Within DFT-LDA, ordered Al0.5Ga0.5P0.5Sb0.5 (Pmc2_1) is found to have a theoretical energy band gap of 0.2 eV. AlTaO4 (I4_1md) was studied in HSE06 hybrid DFT, where its theoretical energy band gap equals 4.4 eV. P2Te (P2_1/m) (on the lattice of P2Se) was studied in DFT-LDA, where its theoretical energy band gap equals 0.0 eV. Co4Ti3Mn (Im-3m) was studied in DFT (PBEsol), where its theoretical energy band gap equals 0.0 eV. Within optB88-vdW, SrCuP (P6_3/mmc) is found to have a theoretical energy band gap of 0.0 eV. Within optB86b-vdW, PdPt2Sb2 (R-3m) (+2% uniaxial strain along [1-100], other dimensions held) is found to have a theoretical energy band gap of 0.0 eV. Sr2SH2 (I4/mmm) (on the lattice of Ba2SH2) was studied in DD-RSH-CAM, where its theoretical energy band gap equals 3.7 eV. Within HSE06 hybrid DFT, Ga2S2Te (I4_1md) is found to have a theoretical energy band gap of 3.0 eV. WV2C2Si (P6_3/mmc) was studied in SCAN+rVV10, where its theoretical energy band gap equals 0.0 eV. LuYO3 (P21/m) was studied in DFT-LDA, where its theoretical energy band gap equals 2.1 eV. ZrNbSb (I4/mmm) (-2% biaxial strain in the (100) plane) was studied in r2SCAN meta-GGA, where its theoretical energy band gap equals 0.0 eV. Within HISS+SOC, ordered InAs0.6Sb0.4 (Imm2) is found to have a theoretical energy band gap of 0.2 eV. As measured, InAs0.6Sb0.4 (random alloy without CuPt ordering, F-43m) has a band gap of 0.12 eV (film, 13 K, photoluminescence). Within HSE06 hybrid DFT, LiPdGa2 (Fm-3m) is found to have a theoretical energy band gap of 0.0 eV. Within WC, SrZn3Ga (I4mm) is found to have a theoretical energy band gap of 0.0 eV. Within HSE06 hybrid DFT, ordered KBaAs0.5P0.5 (P-4m2) is found to have a theoretical energy band gap of 1.6 eV. PtPd2Ga (Fmmm) was studied in HISS, where its theoretical energy band gap equals 0.0 eV. Sn2Sc2S5 (P-3m1) was studied in HSE06 hybrid DFT, where its theoretical energy band gap equals 0.4 eV. Sc5Al2N7 (R-3m) (+0.5% biaxial strain in the (0001) plane) was studied in HSE06 hybrid DFT, where its theoretical energy band gap equals 1.3 eV. ordered Mg0.25Hg0.5Zn0.25Te (Pmm2) (on the lattice of CdHg2ZnTe4) was studied in evGW0@r²SCAN, where its theoretical energy band gap equals 1.1 eV. YLuO2H2 (P-4m2) was studied in r2SCAN meta-GGA, where its theoretical energy band gap equals 3.9 eV. Within vdW-DF3-opt2, ordered Mg0.25Zn0.75S (P-43m) is found to have a theoretical energy band gap of 2.2 eV. In the lab, Mg0.25Zn0.75S (alloy, P63mc) shows a band gap of 3.95 eV (film, 300 K, optical transmission). CdCu (P-6m2) (on the lattice of AuCu) was studied in HSE06 hybrid DFT, where its theoretical energy band gap equals 0.0 eV. Within HSE06 hybrid DFT, GeC (P-6m2) is found to have a theoretical energy band gap of 0.0 eV. CdSiPAs (I2_12_12_1) (on the lattice of MgSiPAs) was studied in HSE06 hybrid DFT, where its theoretical energy band gap equals 1.7 eV.